| Formula | Space group | Case | measured | Theory | Remark | Result |
|---|---|---|---|---|---|---|
| CGeO4 | P4/nbm, no. 125 | - | - | DFT (PBE) | doubtful: the average over energy may be far from the value at the Fermi level itself, and can even change the other way | near-Fermi-level density of states (DOS, window half-width ≈ 0.4 eV) 0.425 states/eV per atom |
| NiAu2Cu | C2/m | at 3 GPa | - | revPBE | doubtful | near-Fermi-level density of states (DOS, window half-width ≈ 0.2 eV) 0.556 states/eV per atom |
| Ge3O9SnTi2 | P4/mmm, no. 123 | - | - | DFT (PBE) | - | D_calc 5.207 g/cc; average nearest-neighbor distance ⟨d_NN⟩ 2.097 Å; length of lattice vector a 3.951 Å; lattice constant c 11.77 Å; avg. NN distance at the Ge site (12 neighbors) 2.789 Å |
| ordered K0.5Na0.5GaO2 | P-1, no. 2 | - | - | HSE06@PBE | - | calculated bandgap 4.68 eV |
| ordered Sn0.1Si0.4Ge0.5 | I-4m2, no. 119 | - | - | DFT (PBE) | - | length of lattice vector a 4.039 Å; lattice constant c 28.60 Å; D_calc 4.229 g/cc; average nearest-neighbor distance ⟨d_NN⟩ 2.457 Å |
| B2 AlIr | Pm-3m, no. 221 | - | - | DFT (PBEsol) | - | Fermi-surface average of v_F 3.988 10⁵ m/s; elastic constant C44 138.2 GPa |
| ordered W0.5Mo0.5Si2 | C2/m, no. 12 | biaxially strained by -1.5% in the (001) plane | - | DFT (PBEsol) | - | largest Mo–ligand distance in the first coordination shell 2.597 Å; lattice strain perpendicular to the (001) planes 0.747 % |
| In2Se4Sn | I-4m2, no. 119 | - | - | DFT (r2SCAN) | - | near-Fermi-level density of states (DOS, window half-width ≈ 0.2 eV) 0.213 states/eV per atom |
| NiSi2 | Fm-3m | - | - | DFT-LDA | - | minimum optical phonon frequency ω_min at the Γ point (imaginary modes negative) 314.9 cm^-1 |
| Ge2CO6 | C2 | - | - | DFT (PBEsol) | - | avg. NN distance at the Ge site (4 neighbors) 1.760 Å |
| OsPBi | Pmn21 | - | - | BLYP | doubtful | near-Fermi-level density of states (DOS, window half-width ≈ 0.2 eV) 0.150 states/eV per atom |
| Al2GaN3 | C222, no. 21 | (100)-plane biaxial strain: +3%, cell clamped out of plane | Al2GaN3 (alloy, P63mc): band gap 4.87 eV (film, optical transmittance and reflectance) | DFT (PBEsol) | - | calculated E_g (direct) 2.667 eV |
| ordered Hf0.5Ti0.5FeH | Amm2, no. 38 | - | - | DFT (PBE) | - | near-Fermi-level density of states (DOS, window half-width ≈ 0.2 eV) 0.762 states/eV per atom; spin polarization near the Fermi level -12.54 %; maximum site-projected spin moment 0.253 μ_B |
| AlBN2 | R3m | +1% biaxial strain in the (0001) plane | - | DFT (r2SCAN) | - | electron effective mass m* 0.42 m0 |
| ordered Al0.5Ga0.5As0.5P0.5 | Pmm2, no. 25 | biaxially strained by +1.2% in the (010) plane | - | GFN1-xTB (tight binding) | - | mean atomic volume 22.5 Å^3/atom |
| Cd2MgTe3 | P3m1, no. 156 | under uniaxial strain of -1.2% in the [11-20] direction | - | DFT (PBEsol) | - | length of lattice vector a 4.589 Å; lattice constant c 22.45 Å; D_calc 5.173 g/cc; average nearest-neighbor distance ⟨d_NN⟩ 2.795 Å; minimum distance from Mg to its nearest neighbors 2.783 Å; largest Mg–ligand distance in the first coordination shell 2.789 Å |